First-principles data

Task: estimate the GFN1-xTB (tight binding) result for Ga₄P₃As (Amm2).
Answer: mean atomic volume 22.8 A^3/atom

Task: estimate the LDA result for SnGeSe₄ (P-3m1) (-1.2% [0001] uniaxial strain).
Answer: mean atomic volume 22.7 A^3/atom

Task: estimate the MACE-MPA-0 (machine-learned potential) result for the scandium zirconium tantalum oxide ScZr₂TaO₈ (I-4).
Answer: mean atomic volume 11.5 A^3/atom

Task: estimate the PBE result for orthorhombic PtSi (Pnma).
Answer: mean atomic volume 15.4 A^3/atom
Experiment gives it a volume of 14.95 Å³/atom (diffraction).

Task: estimate the PET-OMat-S (machine-learned potential) result for LiMgBi (P4/nmm).
Answer: mean atomic volume 23.5 A^3/atom

Task: estimate the LAK result for CdSiNSb (P3m1) (under 1 GPa pressure).
Answer: mean atomic volume 21.9 A^3/atom

Q: What does MACE-MPA-0 (machine-learned potential) give for CaCl2-type VO₂?
A: The mean atomic volume is 10.3 A^3/atom.
When VO2 (P21/c) is measured, the volume is 9.84 Å³/atom (diffraction).

Q: What does MACE-MPA-0 (machine-learned potential) give for the copper tantalum sulfide CuTaS₃ (Pnma)?
A: The mean atomic volume is 20.6 A^3/atom.
In the lab, it shows a volume of 19.80 Å³/atom (diffraction).

Q: What does PBEsol give for VCuI2H (P2/m)?
A: The mean atomic volume is 20.5 A^3/atom.

Q: What does PET-MAD-S 1.6 (machine-learned potential) give for the copper thallium selenide Cu₂TlSe₂ (I4/mmm) ((100) plane strained biaxially by -2.4%)?
A: The mean atomic volume is 20.6 A^3/atom.

Task: estimate the PET-OMat-S (machine-learned potential) result for Mg2CdZnO4 (P4/mmm).
Answer: mean atomic volume 11.1 A^3/atom

Task: estimate the r2SCAN result for the scandium indium nitride Sc₄InN₅ (C2/m).
Answer: mean atomic volume 11.7 A^3/atom

Task: estimate the PBEsol result for the strontium ruthenium tantalum oxide Sr₂RuTaO₆ (P4/mmm) (+1.5% [110] uniaxial strain).
Answer: mean atomic volume 12.5 A^3/atom

Q: What does PET-OMat-S+D3(BJ) (machine-learned potential) give for CrSi2 (P6422) (+1.2% uniaxial strain along [0001])?
A: The mean atomic volume is 11.5 A^3/atom.
As measured, unstrained CrSi2 (P6422) has a volume of 12.02 Å³/atom (diffraction).

Q: What does r2SCAN give for GaAl3S4 (I-42m) (at 5 GPa)?
A: The mean atomic volume is 18.8 A^3/atom.

Task: estimate the MACE-MPA-0 (machine-learned potential) result for alpha-YbH₂.
Answer: mean atomic volume 11.3 A^3/atom
In the lab, it shows a volume of 11.84 Å³/atom (diffraction).